Q: What does hybrid DFT (HSE06) give for the (0 0 1) surface plane of Cd3Cl2O2 (space group P21/c) (thickness t = 11.9 Å)?
A: The computed E_g^dir is 2.926 eV.

Measurements on bulk MgTe (F-43m) find a band gap of 3.5 eV (quoted in the Experimental column of Table 1).
Task: estimate the HSE12 result for a two-dimensional (2D) nanosheet of magnesium telluride (space group R-3m) (2 monolayers).
Answer: computed E_g^dir 3.895 eV

Task: estimate the DFT (PBEsol) result for the (1 0 0) surface plane of Pb3SeTe2 (space group Pmmn) (thickness t = 4.5 Å).
Answer: computed E_g^dir 1.122 eV

Task: estimate the HSE06+D3 result for a two-dimensional (2D) nanosheet of chlorothiodithiazyl chloride (space group P21) (2 monolayers).
Answer: computed E_g^dir 2.766 eV and reciprocal of the direction-averaged inverse hole effective mass 1.761 m0